Computed values

Formula  Symmetry  System  Functional  Remark  Result  experiment
SrScPt2Zn  I-4m2  -  HISS  -  density of electronic states g(E) within roughly 0.2 eV on either side of the Fermi level 0.431 states/eV per atom  -
strontium iridium germanide SrIrGe$_{3}$  #107  -  r2SCAN  -  electron-phonon resistivity at 300 K 28 μΩ·cm  -
V-W-Al compound V$_{3}$W$_{2}$Al  #123  -  r2SCAN  -  computed E$_{g}$ 0.0 eV  -
K4Ca4BiAs3  I4mm  -  r2SCAN  -  cell volume per atom 35 Å^3/atom  -
CsYS2  R-3m  -  LDA (VWN)  -  computed smallest valence-to-conduction band gap at the same k-point 2.512 eV  -
Au$_{2}$Mg$_{2}$Cs$_{2}$SeS$_{3}$  #8  -  HSE06  -  computed E$_{g}$ 3.1 eV  -
V-Rh-Pd compound V$_{6}$RhPd  #200  -  PBEsol  -  electron-phonon resistivity at 300 K 94 μΩ·cm  -
ordered Zn$_{0.5}$Cd$_{0.5}$S  #122  -  HSE06  -  computed smallest valence-to-conduction band gap at the same k-point 2.620 eV  -
ordered Ge$_{0.5}$Si$_{0.5}$C  #160  under 20 GPa pressure  r2SCAN  -  dilatation ΔV/V -8.556 %  -
Nb-Pt compound NbPt$_{3}$  #123  using the MoPt$_{3}$ cell parameters  optB88-vdW  -  density of electronic states g(E) within roughly 0.2 eV on either side of the Fermi level 0.805 states/eV per atom; average band velocity magnitude at E$_{F}$ 5.467 10⁵ m/s  -
Ca-Pd-Al compound CaPdAl$_{6}$  #123  -  LAK  -  density of electronic states g(E) within roughly 0.2 eV on either side of the Fermi level 0.271 states/eV per atom  -
AlAgSiS$_{4}$  #82  (001) plane strained biaxially by +1%, remaining dimensions unchanged  N12  -  computed E$_{g}$ 3.2 eV  -
Cu2Ga3  P-3m1  on the lattice of Cu2Al3  LDA  -  density of electronic states g(E) within roughly 0.2 eV on either side of the Fermi level 0.364 states/eV per atom  -
AgAsO$_{3}$  #148  -  r2SCAN  -  minimum optical phonon frequency ω$_{min}$ at the Γ point (imaginary modes negative) 79.58 cm⁻¹; mean phonon thermal conductivity κ$_{ph}$ at a temperature of 300 K 3.587 W/m-K; lattice thermal conductivity κ$_{⊥}$ (normal to c) at 300 K 4.761 W/m-K; lattice contribution to the c-axis thermal conductivity at 300 K 1.240 W/m-K; isotopically pure lattice thermal conductivity κ$_{pure}$ at 300 K, averaged over x, y and z 3.595 W/m-K  -
titanium platinum phosphide TiPt$_{5}$P  #123  -  PBEsol  -  cell volume per atom 15 Å^3/atom  -
HgZn$_{2}$AsI$_{3}$  #6  +2.4% (010) biaxial strain  LDA  -  cell volume per atom 33 Å^3/atom  -
zinc hafnium oxide Zn$_{2}$HfO$_{4}$  #12  (010) plane strained biaxially by +1%, remaining dimensions unchanged  MACE-MPA-0+D3(BJ) (machine-learned potential)  without LO-TO splitting  maximum zone-center phonon frequency (no LO-TO splitting) 693 cm⁻¹  -
CdGePSb  #24  -  r2SCAN  doubtful: the gap is so narrow that the bands may be inverted  harmonic average of the effective mass of holes over crystal directions 0.058 m_0  -
palladium platinum germanide PdPtGe  #129  -  LDA  -  density of electronic states g(E) within roughly 0.2 eV on either side of the Fermi level 0.150 states/eV per atom  -
RbAlO$_{2}$ (rubidium aluminate)  #122  -  LDA  -  formation energy per atom -2.9 eV atom⁻¹  -
AlGaBP$_{3}$  #20  -  PBEsol  -  polycrystalline longitudinal sound velocity 7.703 km s⁻¹; shear sound speed (polycrystalline) 4.536 km s⁻¹; Θ$_{D}$ (elastic) 583.4 K  -
Au$_{2}$K$_{6}$SeS$_{3}$  #146  -  WC  doubtful: it includes the strain energy of another functional's geometry  formation energy per atom -1.0 eV atom⁻¹  -
SrNiAuCd  R3m  +4.5% biaxial strain in the (11-20) plane  r2SCAN  -  minimum optical phonon frequency ω$_{min}$ at the Γ point (imaginary modes negative) 62.10 cm⁻¹  -
Li2Mg2TlGaO6  C2  -0.75% biaxial strain in the (001) plane  r2SCAN  -  a-axis lattice constant 5.205 Å; b 9.059 Å; c-axis lattice parameter 5.230 Å; D$_{calc}$ 6.121 g/cm^3; nearest-neighbor distance averaged over all atoms 2.047 Å; minimum first-shell distance around Li 2.074 Å  -
GeTe  Cmcm  -  rev-vdW-DF2  -  cell volume per atom 31 Å^3/atom  GeTe (Fm-3m): volume = 27.27 Å³/atom (diffraction)
ordered Ge$_{0.125}$Si$_{0.875}$C  #160  -  PET-OMat-S+D3(BJ) (machine-learned potential)  -  cell volume per atom 10 Å^3/atom  -
In$_{2}$CuAsSe$_{2}$  #119  -  HSE06  -  computed E$_{g}$ 0.5 eV  -
sodium mercury selenide Na$_{2}$HgSe$_{2}$  #139  +1.6% (001) biaxial strain  PBEsol  -  cell volume per atom 30 Å^3/atom  -
Rb$_{3}$OI  #221  -  PET-MAD-S 1.6 (machine-learned potential)  -  isotropic shear modulus μ (Hill approximation) 12.20 GPa; Hill Young's modulus E$_{H}$ 29.94 GPa; elastic stiffness c11 41.12 GPa; elastic stiffness c12 6.90 GPa; elastic stiffness c44 9.70 GPa; Poisson's ratio (Voigt–Reuss–Hill average) 0.228  -
Hf-Zr-Au-Ag compound HfZrAuAg  #99  -  GAM  -  density of electronic states g(E) within roughly 0.2 eV on either side of the Fermi level 0.561 states/eV per atom; average band velocity magnitude at E$_{F}$ 4.441 10⁵ m/s; directionally averaged bare plasma frequency 4.071 eV; Drude ħω_p (ab-plane component) 4.268 eV; intraband plasma frequency ω$_{p}$ (E ∥ c) 3.644 eV; direction-averaged ρλ 14.59 10⁻¹⁶ Ω m²  -
In$_{2}$CdSiAs$_{4}$  #121  -  r2SCAN  -  formation energy per atom -0.3 eV atom⁻¹  -
W-Cu compound WCu$_{5}$  #155  -  HSE06  -  spin polarisation in the vicinity of the Fermi level 5.20 %; max. atomic spin moment m$_{s}$ 1.064 μB  -